Computed values

Experiment gives CsMoO2F3 (Imma) a volume of 17.89 Å³/atom (diffraction). Calculations on CsMoO2F3 in Imma with DFT-r2SCAN yield a cell volume per atom of 18.4 Å^3/atom. Calculations on rhombohedral Th4Bi2LiTe3 in R-3m with r2SCAN+rVV10 yield a crystallographic density D_x of 9.11 g/cc, an E_hull (compound itself excluded from the hull) of 69 meV atom⁻¹, a crystal binding energy relative to isolated atoms of 5.00 eV/atom and a total density of states (TDOS) at E_F of 0.68 per eV per atom. Calculations on monoclinic Ag8Pt23Ge5 in C2 with r2SCAN+rVV10 yield a net magnetization of 0.00 μB/atom. With DFT-r2SCAN, we obtain for tetragonal CuCaN in P4/mmm a crystallographic density D_x of 4.26 g/cc, a crystal binding energy relative to isolated atoms of 4.16 eV/atom and a total density of states (TDOS) at E_F of 0.151 per eV per atom.